DFT results

- IrRuYSi₂ (I4̄m2): AM05 calculated band gap E_g 0.00 eV
- magnesium metavanadate (C2/m): AM05 (remark: without LO-TO splitting) highest phonon wavenumber at q = 0 (without LO–TO splitting) 998 cm-1; vs expt.: highest zone-centre phonon = 925 cm⁻¹ (powder, Raman)
- H₂AlBr₅ (P1): SG4 (remark: doubtful: it includes the strain energy of another functional's geometry) E_form -0.71 eV/atom
- titanium digermanide (I4/mmm), lattice fixed to that of WGe₂: SevenNet-0 (machine-learned potential) lowest ω_opt(Γ) (< 0 if imaginary) 117.2 cm-1
- AlIn₅P₆ (Pmm2): r2SCAN lowest ω_opt(Γ) (< 0 if imaginary) 51.67 cm-1, average lattice thermal conductivity at 300 K 29.75 W/mK, average κ_L at 300 K (isotopically pure) 29.87 W/mK
- GaNi₄Ge₃ (Im3̄m): PET-OMat-S (machine-learned potential) E_form -0.13 eV/atom
- HgNi₂FeN (P4/mmm): LDA average volume per atom 11.0 A^3/atom
- Sr2PdPtH8 (C2/m): PET-MAD-S 1.6 (machine-learned potential) E_form -0.47 eV/atom
- RuBaAs (P4/nmm): r2SCAN DOS near E_F (about ±0.2 eV) 0.625 states/eV per atom, intraband plasma frequency ω_p (isotropic average) 2.227 eV, Drude plasma frequency for light polarized in the basal plane 2.420 eV, Drude ħω_p (c-axis component) 1.779 eV, directionally averaged resistivity–mean free path product 31.89 10⁻¹⁶ Ω m², resistivity–mean free path product in the basal plane 27.58 10⁻¹⁶ Ω m²
- TaPt6Si4 (P-6m2): PBEsol E_form -0.58 eV/atom
- AlInZr₂ (P4/mmm), +1% (100) biaxial strain: HSE06 lowest ω_opt(Γ) (< 0 if imaginary) 96.58 cm-1
- Sc2TiB6 (P6/mmm): TM E_form -0.96 eV/atom